BiHfO3Br (P4/nmm) was studied in r2SCANh, where its calculated min. direct gap equals 4.32 eV, its crystallographic density Dx equals 8.85 g/cm^3 and its energy above the convex hull of competing phases equals 92 meV atom⁻¹.
Mn3Cr2Si3O12 garnet was studied in r2SCAN+U, where its calculated min. direct gap equals 3.28 eV.
Within HSE06 hybrid DFT, BaHfF6 (Fm-3m) is found to have a calculated min. direct gap of 9.10 eV and a crystallographic density Dx of 3.65 g/cm^3.
rock-salt NaCl (Fm-3m) was studied in HSE06 hybrid DFT, where its calculated min. direct gap equals 6.56 eV. Experiment gives it a band gap of 8.5 eV.
Within HSE06 hybrid DFT, fluorite-type BaCl2 is found to have a calculated min. direct gap of 6.94 eV.
Within HSE06 hybrid DFT, CsAuS3 (P2_1/c) is found to have a calculated min. direct gap of 2.61 eV.
Within HSE06 hybrid DFT, Tl2MgThS4 (C2/c) is found to have a calculated min. direct gap of 2.67 eV.
CsTlTe2 (I4/mcm) was studied in HSE06 hybrid DFT, where its calculated min. direct gap equals 1.67 eV, its crystallographic density Dx equals 5.89 g/cm^3 and its energy above the convex hull of competing phases equals 13 meV atom⁻¹.